At the DFT (PBEsol) level, CaLi (P4/mmm) shows a bulk modulus of 17 GPa.

Experiment gives SiO2 (P3221) at ambient pressure a volume of 12.56 Å³/atom (298 K, diffraction). According to LAK, alpha-quartz SiO2 (at 8 GPa) has a volume of 11.0 Å³/atom.

Experiment gives Na (bcc, Im-3m) at ambient pressure a band gap of 0 eV (a metal, no gap). At the DFT (r2SCAN) level, Na (Im-3m) (at 8 GPa) shows a theoretical band gap of 0.00 eV.

According to AM05+SOC, W2VN3 (P-6m2) (on the lattice of Nb2VN3) has a density of states within about 0.2 eV of the Fermi level of 0.517 states/eV per atom.

At the DFT (PBEsol) level, ordered Ga0.5Al0.5P (P-4m2) shows a volume of 20.3 Å³/atom.

Experiment gives unstrained AlTi2C (P63/mmc) a resistivity of 22.6 μΩ cm (298 K, electrical conductivity). According to DFT (PBEsol), 211 MAX phase AlTi2C (+1.5% biaxial strain in the (0001) plane, other dimensions held) has a resistivity at 300 K of 12.1 μΩ cm.

According to DFT (PBEsol), Al2BP3 (P3m1) has a lattice constant a of 3.635 Å, a lattice constant c of 9.134 Å, a density of 2.506 g/cm³, a mean distance to the nearest neighbour of 2.167 Å, a shortest distance from B to its first shell of neighbours of 1.966 Å and a longest distance from B to its first shell of neighbours of 2.182 Å.

According to DFT (PBEsol), Sc2C (R-3m) (on the lattice of Y2C) has a resistivity times mean free path, ρλ (in the basal plane) of 11.09 10⁻¹⁶ Ω m² and a resistivity times mean free path, ρλ (along c) of 100.7 10⁻¹⁶ Ω m².

According to revPBE, WTiC (P3m1) has a density of states within about 0.2 eV of the Fermi level of 0.321 states/eV per atom and a mean Fermi velocity of 2.180 10⁵ m/s.

According to DFT (PBEsol), antifluorite Mg2Si (-0.75% biaxial strain in the (001) plane) has a lowest optical phonon at the zone centre (negative if imaginary) of 258.5 cm⁻¹.

Experiment gives RbBr (B1, Fm-3m) a transverse speed of sound of 1.37 km/s (polycrystal). Experiment gives RbBr (Fm-3m) a longitudinal speed of sound of 2.58 km/s (298 K) and a Debye temperature of 136.5 K (from elastic constants, ultrasonic elastic constants at low temperature). Experiment gives RbBr (rock salt, Fm-3m) a Poisson's ratio of 0.298 (single crystal, 295 K, Hill average of single-crystal constants, ultrasonic pulse). At the DFT (PBEsol) level, CsCl-type RbBr (Pm-3m) shows a Poisson's ratio (Hill average) of 0.259, a longitudinal speed of sound in a polycrystal of 2.734 km/s, a transverse speed of sound in a polycrystal of 1.560 km/s and an elastic Debye temperature of 159.6 K.

According to PET-MAD-S 1.6 (machine-learned potential), CsO (Immm) (-1.2% biaxial strain in the (001) plane) has an energy relative to the unstrained cell of 1.244 meV/atom and a mean in-plane stress, positive in tension of -0.640 GPa.

According to r2SCAN+D3(BJ), rhombohedral Sb has a highest zone-centre vibration of the computed cell of 154.5 cm⁻¹.

At the DFT (PBE) level, HfNiGe (F-43m) (on the lattice of HfNiSn) shows a largest spin moment on one atom of 0.000 μB.

At the DFT (LDA) level, NbWCSi (P3m1) shows a density of states within about 0.2 eV of the Fermi level of 0.664 states/eV per atom and a mean Fermi velocity of 2.959 10⁵ m/s.

At the DFT (PBEsol) level, InPtLi2 (F-43m) shows an elastic constant C44 of 48.62 GPa and a Poisson's ratio (Hill average) of 0.364.

At the DFT (PBEsol) level, Li2NaP (Fm-3m) shows a density of 1.887 g/cm³, a mean distance to the nearest neighbour of 2.687 Å, a lattice constant a of 6.205 Å and a mean distance from the P site to its 8 nearest neighbours of 2.687 Å.

In the lab, CaZn2As2 (P-3m1) shows a volume of 21.03 Å³/atom (diffraction). According to DFT (r2SCAN), CaZn2As2 (P-3m1) has a volume of 20.8 Å³/atom.

According to DFT (PBEsol), TiS (P-6m2) (remark: doubtful) has a density of states within about 0.2 eV of the Fermi level of 0.189 states/eV per atom.

Measurements on CdSe (P63mc) at ambient pressure find a band gap of 1.74 eV (300 K). According to HSE06@PBE, wurtzite CdSe (P6_3mc) (at 1 GPa) has a theoretical band gap of 1.48 eV.

According to SevenNet-l3i5 (machine-learned potential), CdCSe3 (R-3c) (remark: doubtful: it relaxed to a cell whose proportions differ from the given one's by over 8%; without LO-TO splitting) has a highest zone-center phonon of 650 cm-1.

As measured, MgF2 (P42/mnm) has a bulk modulus of 100.99 GPa (rutile, single crystal, 298 K, adiabatic, Hill average from single-crystal constants, ultrasonic pulse). According to DFT (PBEsol), rutile MgF2 (P42/mnm) has a bulk modulus of 101 GPa.

Experiment gives Ti (P63/mmc) a C13 of 69.4 GPa (single crystal), a C33 of 180.7 GPa (single crystal), a C44 of 46.7 GPa (single crystal, 300 K) and a plasma energy of 2.52 eV (Drude fit by eye to infrared optical constants). At the DFT (PBEsol) level, hexagonal close-packed Ti shows an elastic constant C13 of 82.42 GPa, an elastic constant C33 of 199.3 GPa, an elastic constant C44 of 41.87 GPa, a Drude plasma energy (mean over directions) of 3.927 eV, a Drude plasma energy (in the basal plane) of 3.898 eV and a Drude plasma energy (along c) of 3.983 eV.

At the PET-OMAD-S (machine-learned potential) level, LuYO3 (P3m1) shows a volume of 13.3 Å³/atom.

According to PET-OMAD-S (machine-learned potential), Ti4C3N (Pm-3m) has a shear modulus (Hill average) of 167.4 GPa, a Young's modulus (Hill average) of 414.1 GPa, a highest zone-centre vibration of the computed cell of 610.0 cm⁻¹, an energy of mixing from TiC and TiN in the Fm-3m structure of -40.33 meV/atom, a Poisson's ratio (Hill average) of 0.237 and a longitudinal speed of sound in a polycrystal of 9.701 km/s.

As measured, unstrained VB2 (P6/mmm) has a Debye temperature of 880 K. According to DFT (PBEsol), VB2 (P6/mmm) (on the lattice of TaB2) has an elastic Debye temperature of 906.5 K.

At the PET-OMAD-S (machine-learned potential) level, TaVMoP3 (P-6) shows a shear modulus (Hill average) of 121.4 GPa, a Young's modulus (Hill average) of 302.2 GPa, an elastic constant C11 of 282.1 GPa, an elastic constant C12 of 112.3 GPa, an elastic constant C13 of 155.4 GPa and an elastic constant C33 of 417.6 GPa.

According to DFT (PBEsol), α-MoB2 (P6/mmm) (at 12 GPa) has a lowest optical phonon at the zone centre (negative if imaginary) of 323.7 cm⁻¹.

At the DFT (r2SCAN) level, ordered Cd0.5Zn0.5Se (P-4m2) shows a volume of 25.7 Å³/atom.

In experiments on ZrMo2 (Fd-3m), the formation enthalpy is -17.4 kJ/mol, or -0.06011 eV/atom (powder, high-temperature direct synthesis calorimetry). According to DFT (PBE), C15 ZrMo2 (Fd-3m) has a formation energy of -0.14 eV/atom.

In the lab, Al (Fm-3m) shows a resistivity of 2.7 μΩ cm (fcc, bulk). At the DFT (PBEsol) level, Al shows a resistivity at 300 K of 2.4 μΩ cm.

At the HSE03 level, ordered CdS0.5Se0.5 (P3m1) shows a theoretical band gap of 1.57 eV.